In the lab, ZnS (P63mc) at ambient pressure shows an electron mass of 0.28 m_e (experimental value quoted from Madelung's 1992 compilation). Calculations on wurtzite ZnS [P63mc, hexagonal] (at 7.5 GPa) with PBE+D3 yield an effective mass of electrons of 0.19 mₑ. Calculations on NaSbF6 [Fm-3m] (+3% uniaxial strain along [111], other dimensions held) with DFT (r2SCAN) yield an effective mass of electrons of 0.91 mₑ. Calculations on Al2PSb [P-4m2, tetragonal] (+1.5% uniaxial strain along [001]) with DFT-PBEsol yield an effective mass of electrons of 0.26 mₑ. With rSCAN, we obtain for B2PSb [P-4m2, tetragonal] (at 4 GPa) an effective mass of electrons of 0.31 mₑ. With DFT-PBEsol, we obtain for B1 BaS an effective mass of electrons of 0.42 mₑ. Calculations on AlBAs2 [P-4m2, tetragonal] (+2% biaxial strain in the (001) plane) with DFT-PBEsol yield an effective mass of electrons of 0.55 mₑ. With PBE+D3(BJ), we obtain for rock-salt SrS an effective mass of electrons of 0.42 mₑ. Calculations on NaNbS2 [P63/mmc, hexagonal] (-1.5% uniaxial strain along [0001]) with DFT (r2SCAN) yield an effective mass of electrons of 0.58 mₑ. Calculations on MgHgS2 [P-4m2] (-1% uniaxial strain along [001]) with PBE+D3(BJ) yield an effective mass of electrons of 0.15 mₑ. Calculations on MgZn2O3 [I4/mmm, tetragonal] (-0.75% uniaxial strain along [001]) with MS2 yield an effective mass of electrons of 0.23 mₑ. With DFT-PBEsol, we obtain for RbLuS2 [R-3m, rhombohedral] an effective mass of electrons of 0.48 mₑ. Calculations on nitratine (NaNO3) [R-3c] (at 5 GPa) with DFT-PBEsol yield an effective mass of electrons of 2.62 mₑ. Calculations on Tl2SiF6 [Fm-3m] (on the lattice of K2SiF6) with GLLB-SC yield an effective mass of electrons of 0.52 mₑ. Calculations on ScGaN2 [P3m1, trigonal] (on the lattice of ScInN2) with r²SCAN+SOC yield an effective mass of electrons of 0.18 mₑ. With DFT (LDA), we obtain for NaLi7Se4 [P-43m, cubic] an effective mass of electrons of 0.39 mₑ. Calculations on BeZnS2 [P3m1, trigonal] with DFT (LDA) yield an effective mass of electrons of 0.44 mₑ.